Computed values

* H (I4/mmm), +2.4% uniaxial strain along [001]: r²SCAN+D3(BJ) (remark: doubtful: it relaxed to a cell whose proportions differ from the given one's by over 8%) volume per atom 9 Å3/atom
* C₂Si₂SnTi (P3m1): PET-OMat-S (machine-learned potential) volume per atom 14 Å3/atom
* 3C-SiC (F-43m), +2.4% uniaxial strain along [001]: WC volume per atom 11 Å3/atom; vs expt.: unstrained SiC (F-43m): volume 10.35 Å³/atom (diffraction)
* N₂O₃Ti₃ (Cmc2₁): MACE-MPA-0 (machine-learned potential) volume per atom 12 Å3/atom
* Nb₃O₈Zr (Cmmm): PBEsol volume per atom 10 Å3/atom
* AlAs₃GaIn₃N₂ (Cm): SevenNet-l3i5 (machine-learned potential) volume per atom 20 Å3/atom
* CN₄Ta₂W₃ (I4/mmm): PET-MAD-S 1.6 (machine-learned potential) volume per atom 11 Å3/atom
* zirconium titanate (Pmn2₁): PET-MAD-S 1.6 (machine-learned potential) volume per atom 19 Å3/atom
* Co₂FePd (P4/mmm): PET-OMat-S (machine-learned potential) volume per atom 12 Å3/atom
* wurtzite GaN (P63mc): GFN1-xTB (tight binding) volume per atom 13 Å3/atom; vs expt.: volume 11.52 Å³/atom (diffraction)
* W2MoS6O3 (Cmmm), at 3 GPa: PBEsol volume per atom 22 Å3/atom
* tin (P6₃/mmc): PET-OMAD-S (machine-learned potential) volume per atom 35 Å3/atom; vs expt.: Sn (I41/amd): volume 27.06 Å³/atom (298 K, diffraction)